TaWMo$_{3}$ (I4mm, #107)
functional: DFT (LDA)
density of electronic states g(E) within roughly 0.2 eV on either side of the Fermi level: 0.398 states/eV per atom

Ru
functional: PBEsol+DMFT
largest persistent d-electron local moment in the paramagnet: 0.067 μB
largest equal-time local magnetic moment of any d shell: 1.584 μB
effective mass enhancement: 1.183

ZrVRu2 (P4/mmm)
functional: MACE-MPA-0 (machine-learned potential)
C$_{44}$: 69.77 GPa
Hill-averaged Poisson ratio: 0.338
aggregate compressional wave velocity V$_{P}$: 5.670 km/s
S-wave velocity of the polycrystalline material: 2.804 km/s
Debye characteristic temperature from elastic data: 374.7 K

L21 CrCo$_{2}$Al, biaxially strained by -1% in the (001) plane
functional: rSCAN
magnetic moment: 0.75 μB per atom
observed: unstrained CrCo2Al (Fm-3m): saturation moment per atom 0.388 μB

Mg$_{5}$CdTe$_{3}$Se$_{3}$ (Pmm2, #25)
functional: vdW-DF2
V/N: 26.0 Å³/atom

WMo$_{2}$S$_{2}$Se$_{4}$ (Cm, #8), uniaxially strained by +2.4% along [010], zero transverse strain
functional: GFN1-xTB (tight binding)
energy relative to the unstrained structure: 4.893 meV per atom
axial stress under uniaxial loading (tensile positive): 3.396 GPa

TaMnIrNi (Pmmm)
functional: DFT (r2SCAN)
E$_{form}$: -0.42 eV/atom

AgP$_{2}$ (P2$_{1}$/c, #14), biaxially strained by -1% in the (100) plane
functional: DFT (PBEsol)
wavenumber of the lowest-lying optical phonon at the Brillouin zone centre (negative if imaginary): 56.00 cm^-1
direction-averaged lattice contribution to the thermal conductivity at room temperature: 1.412 W/(m·K)
lattice thermal conductivity (κ$_{xx}$ + κ$_{yy}$ + κ$_{zz}$)/3 at room temperature with one isotope per element: 1.413 W/(m·K)
observed: unstrained AgP2 (P21/c): thermal conductivity 1.2 W/(m K) (polycrystal, 295 K, less the electrons' part, lattice part of the measured thermal conductivity)